Computed values

AlCu6Si (space group Pmm2, No. 25), (012) surface; r2SCAN; surface energy σ: 1.4 J/m2
orthorhombic GaLaO3 (space group Pnma, No. 62); r2SCAN; cell volume per atom: 12 Å³/atom [experiment: volume = 11.78 Å³/atom (diffraction)]
LaNiAsO6 (space group P-6c2); HSE06; theoretical band-gap energy: 3.2 eV
La4Ba3O9 (space group R3, No. 146); r2SCAN; maximum thickness-extensional electromechanical coupling k_t²: 1.9 %; d_33,max: 8.0 pC/N; maximum longitudinal piezoelectric stress coefficient: 0.97 C/m²; maximum effective transverse piezoelectric coefficient e31,f: 0.42 C/m²; largest g_33 over all crystal orientations: 25.0 mV m/N; largest ratio of the squared effective piezoelectric coefficient e31,f to the absolute permittivity: 0.6 GPa
La4O4Se2S (space group Amm2, No. 38); HSE06; κ_lat (a axis, 300 K, HSE06 BTE): 3.87 W m-1 K-1; lattice thermal conductivity along the b axis at 300 K from the Boltzmann transport equation with HSE06: 5.19 W m-1 K-1; κ_L along c at 300 K (HSE06, phonon BTE): 2.03 W m-1 K-1; phonon mean-free-path at a normalised accumulated thermal conductivity of 0.5 at 300 K (Peierls–Boltzmann equation, HSE06): 12.1 nm; direction-averaged LTC in the isotopically pure limit at 300 K (phonon BTE at the HSE06 level): 3.72 W m-1 K-1; four-phonon scattering rate normalized to the total rate for heat-carrying phonons at 300 K (BTE at the HSE06 level): 7.2 %
Ti2Sc2O7 (space group Fd-3m, No. 227); r2SCAN; theoretical band-gap energy: 2.8 eV
half-Heusler SnCoTa; r²SCAN+rVV10; G: 98 GPa; Young modulus: 249 GPa
Ta3C2N (space group P63/mmc, No. 194), (10-10) surface; r2SCAN; work function φ: 4.0 eV
Sc2SiS (space group I41/amd, No. 141); r2SCAN; G: 58 GPa; Young modulus: 143 GPa
Ta5Nb3O12 (space group P321), (01-12) surface; r2SCAN; E_vac − E_VBM: 3.8 eV
GaNi11Ge6O24 (space group P-3m1, No. 164), (01-11) surface; r2SCAN; surface energy σ: 1.2 J/m2
Sn4AlGaK2 (space group Cc, No. 9), temperature: 300; r2SCAN; r2SCAN Boltzmann-transport lattice thermal conductivity κ_l along the best-conducting direction at 300 K: 0.96 W m-1 K-1; r2SCAN-BTE orientationally averaged lattice thermal conductivity at 300 K in the isotopically pure limit: 0.87 W m-1 K-1; four-phonon contribution to the total scattering rate of heat-carrying phonons at 300 K (BTE, r2SCAN): 16.2 %; cutoff MFP giving half of the total lattice thermal conductivity at 300 K by the BTE with the r2SCAN meta-GGA: 51.4 nm; lattice contribution to the thermal conductivity along a at 300 K (Boltzmann transport, r2SCAN functional): 0.95 W m-1 K-1; κ_lat,b (300 K, BTE, r2SCAN): 0.88 W m-1 K-1
RbSiAsTe (space group P63mc, No. 186); r2SCAN; G: 12 GPa; Young modulus: 31 GPa
TiZrHf2N4 (space group R-3m, No. 166); r2SCAN; formation enthalpy: -1.9 eV per atom
GaZn2Ag2YTe2O12 (space group I41/acd, No. 142); r2SCAN; crystallographic density D_x: 6.31 g/cm3; energy relative to competing phases: 49 meV atom⁻¹; cohesion energy: 4.27 eV per atom
Cd4TeSe3 (space group P-43m); HSE06; theoretical direct band gap: 1.40 eV; theoretical band gap including spin-orbit coupling: 1.21 eV